{"compound": "CsNbO3", "space_group": "R3m", "measured": "CsNbO3 (P21/c): volume 18.67 Å³/atom (diffraction)", "method": "hybrid DFT (HSE06)", "volume [Å3/atom]": 15.5}